crystal & symmetry & case & functional & remark & theoretical smallest direct gap [eV] & experiment \\
\hline
NaBiSeTe & P3m1 & - & LDA & - & 0.755 & - \\
CsKGe2Cl6 & P4/mmm & on the lattice of CsRbGe2Cl6 & GGA-PBE & - & 0.647 & - \\
B2NP & Cmm2, No. 35 & 4 GPa & PBEsol0 & - & 2.235 & - \\
Zr2GeSiO8 & P3 & +0.75% uniaxial strain along [11-20] & GGA-PBEsol & - & 4.720 & - \\
rhombohedral BaTiO3 & - & 15 GPa & B3LYP & - & 3.718 & BaTiO3 (P4mm) at ambient pressure: smallest direct gap = 3.05 eV (298 K, optical absorption) \\
LuSi2NbO8 & I-4m2, No. 119 & +2.4% (100) biaxial strain & HSE06@PBE & - & 4.986 & - \\
Se & P21/c & - & HSE06@PBE & - & 1.983 & band gap = 1.74 eV (β) \\
TaO2H & P4/mmm, No. 123 & - & LDA & - & 1.264 & - \\
HgZnS2 & P3m1, No. 156 & -3% uniaxial strain parallel to [11-20] & LDA (VWN) & - & 0.178 & - \\
ScYAl2O6 & P4/mmm, No. 123 & 20 GPa & WC & - & 2.635 & - \\
SnPtSe4 & P2/c & -0.8% uniaxial strain along [010] & LDA & doubtful: the gap is so narrow that the bands may be crossed or inverted & 0.032 & - \\
CaI2 & P42/mnm, No. 136 & - & r²SCAN & - & 3.817 & - \\
Hf3Zr2Se10 & P-3m1, No. 164 & - & PBE+D3(BJ) & doubtful: the gap is so narrow that the bands may be crossed or inverted & 0.986 & - \\
Cu2HgSiSe4 & I-4, No. 82 & 4 GPa & GGA-PBEsol & - & 0.199 & - \\
SrC2N2Se2 & C2/c, No. 15 & -3.6% uniaxial strain parallel to [001] & HSE06@PBE & - & 4.241 & - \\
CsCdI3 & Pm-3m, No. 221 & - & HSE & - & 0.972 & - \\
SnGe2N4 & Pm & - & GLLB-SC & - & 2.037 & - \\
TlGaS2 & P-6m2, No. 187 & - & PBE+rVV10L & - & 0.314 & TlGaS2 (monoclinic, C2/c): smallest direct gap = 2.62 eV (single crystal, low temperature, exciton peak plus estimated exciton binding energy, exciton absorption) \\
Pb2SbTaS6 & C2/m & - & PBE0 & - & 1.575 & - \\
Sc4InN5 & I4/m, No. 87 & - & MS2 & - & 1.749 & - \\
Al2PAs & Pmn21 & - & r²SCAN & - & 1.731 & - \\
NaAuC2N2 & R-3 & +0.5% biaxial strain in the (0001) plane & HSE06@PBE & - & 2.123 & - \\
Mg3SeTe2 & Imm2 & +3% uniaxial strain along [100], other dimensions held & HSE06+D3(BJ) & - & 3.024 & - \\
BeZn3Se4 & P3m1, No. 156 & - & PBEsol+D3(BJ) & - & 1.801 & - \\
Cs2LiSbBr6 & Amm2, No. 38 & - & GGA-PBEsol & - & 0.419 & - \\
Cd5ZnS5Se & P2, No. 3 & +3% strain along [001], no Poisson relaxation & GGA-PBEsol & - & 0.887 & - \\
Y6ScGaN8 & P2/m, No. 10 & +2.4% (001) biaxial strain, out-of-plane dimension fixed & GGA-PBEsol & - & 0.270 & - \\
SnGe4Te5 & Cm & - & GLLB-SC & - & 0.519 & - \\
K2Te & Fm-3m & - & GW (G0W0@LDA) & - & 3.596 & - \\
YNbO4 & P21 & -2.4% biaxial strain in the (100) plane, other dimensions held & GGA-PBEsol & - & 2.574 & YNbO4 (C2/c): optical gap = 4.4 eV (at an unstated temperature, from Tauc plots of transmittance, on a single crystal) \\
Y3In4AlN8 & C222, No. 21 & +4.5% strain along [100], no Poisson relaxation & HSE06@PBE & - & 1.577 & - \\
La4LuSc3O12 & P-1 & -1% uniaxial strain along [001] & HSE & - & 5.830 & - \\